First-principles data

LaZnAsO (space group R-3m) by MACE-MPA-0 (machine-learned potential) (remark: without LO-TO splitting) => highest phonon wavenumber at q = 0 (without LO–TO splitting) 390 cm-1
Ti3MoIr2 (space group Cmmm) by OFR2 => mean density of states in a window of roughly ±0.2 eV centred on EF 0.416 states/eV per atom
Nb4Co3Ir (space group I4/mmm), -4.5% [110] uniaxial strain by GGA-PBEsol => minimum optical phonon frequency ω_min at the Γ point (imaginary modes negative) 49.57 cm-1
ordered In2Se2.5S0.5 (space group Cm), +1.2% [010] uniaxial strain by HSE06+D3(BJ) => mean atomic volume 24.3 A^3/atom
CaAg2As2 (space group P-3m1) by HSE06 => mean density of states in a window of roughly ±0.2 eV centred on EF 0.425 states/eV per atom
Zr2Mo (space group C2/m) by r²SCAN => mean density of states in a window of roughly ±0.2 eV centred on EF 1.303 states/eV per atom, mean magnitude of the group velocity on the Fermi surface 3.334 10⁵ m/s, isotropically averaged Drude plasma energy 5.093 eV, orientationally averaged ρλ figure of merit 8.144 10⁻¹⁶ Ω m²
Li2InGaSe4 (space group I-4), +2% uniaxial strain along [001] by DD-r²SCANH => theoretical minimum direct band gap 3.423 eV
SrAuO2 (space group C2/m) by r²SCAN+D4 => theoretical bandgap energy 1.83 eV
SrAl2Te4 (space group P4/nbm), (110)-plane biaxial strain: -3%, cell clamped out of plane by GGA-PBEsol (remark: without LO-TO splitting) => highest phonon wavenumber at q = 0 (without LO–TO splitting) 372 cm-1
In8N5P3 (space group P3m1) by PET-OMat-S (machine-learned potential) => formation enthalpy 0.07 eV per atom
Zr6Si2P (space group P-62m), fixed Zr6Al2P cell by GGA-PBEsol => mean density of states in a window of roughly ±0.2 eV centred on EF 0.393 states/eV per atom
AlBP2 (space group P3m1) by SCAN0 => theoretical bandgap energy 2.06 eV
YRh2PtB (space group P4/mmm), on the lattice of LaRh2PtB by rev-vdW-DF2 => mean density of states in a window of roughly ±0.2 eV centred on EF 0.075 states/eV per atom
3R-MoSe2, -0.75% [11-20] uniaxial strain by r²SCAN+D3(BJ) => cell length c 19.48 angstrom, crystallographic density Dx 6.900 g/cm3, mean nearest-neighbour distance 2.522 angstrom, shortest bond length from Mo to its first coordination sphere 2.522 angstrom, largest Mo–ligand distance in the first coordination shell 2.529 angstrom, avg. transverse strain εT 0.168 % [experiment: unstrained MoSe2 (3-layer polytype, R3m): a = 3.292, c = 19.392 Å (powder); unstrained MoSe2 (P63/mmc): density = 6.9 g/cm³]
BeCd2Te3 (space group Cc) by r²SCAN => minimum optical phonon frequency ω_min at the Γ point (imaginary modes negative) 36.65 cm-1
ZrMoS4 (space group Pm), (001)-plane biaxial strain: -1.5% by GFN1-xTB (tight binding) (remark: doubtful: it relaxed to a cell whose proportions differ from the given one's by over 8%) => mean atomic volume 18.9 A^3/atom
rhombohedral Sb (space group R-3m), -1% biaxial strain in the (11-20) plane by HSE06 (remark: without LO-TO splitting) => highest phonon wavenumber at q = 0 (without LO–TO splitting) 166 cm-1 [experiment: unstrained Sb (R-3m): highest zone-centre phonon = 150.8 cm⁻¹ (single crystal, 290 K, femtosecond pump-probe reflectivity)]
VMo3Cu4Al4 (space group I4mm), at 16 GPa by MACE-MPA-0 (machine-learned potential) => mean atomic volume 12.9 A^3/atom
Rb2I2BrCl (space group Cm), 1 + 1 superlattice by MACE-MPA-0 (machine-learned potential) => Debye temperature ΘD from the average sound velocity 93.18 K
Li4Ge4As3P (space group R3m) by HSE06 => electron band mass 0.31 m₀
open-framework Si (Si24), under +3.38% shear between [010] and [001] by SevenNet-0 (machine-learned potential) => minimum optical phonon frequency ω_min at the Γ point (imaginary modes negative) 50.72 cm-1
In2ZnSnN4 (space group Pm) by HISS => mean atomic volume 14.2 A^3/atom
NiO2 (space group P6_3mc), (0001)-plane biaxial strain: +1.5%, cell clamped out of plane by rVV10 (remark: doubtful: it relaxed to a cell whose proportions differ from the given one's by over 8%; without LO-TO splitting) => highest phonon wavenumber at q = 0 (without LO–TO splitting) 611 cm-1
Bi2Te3 (space group I4_1md) by PET-OMat-S (machine-learned potential) => mean atomic volume 41.4 A^3/atom [experiment: Bi2Te3 (R-3m): volume = 33.95 Å³/atom (diffraction)]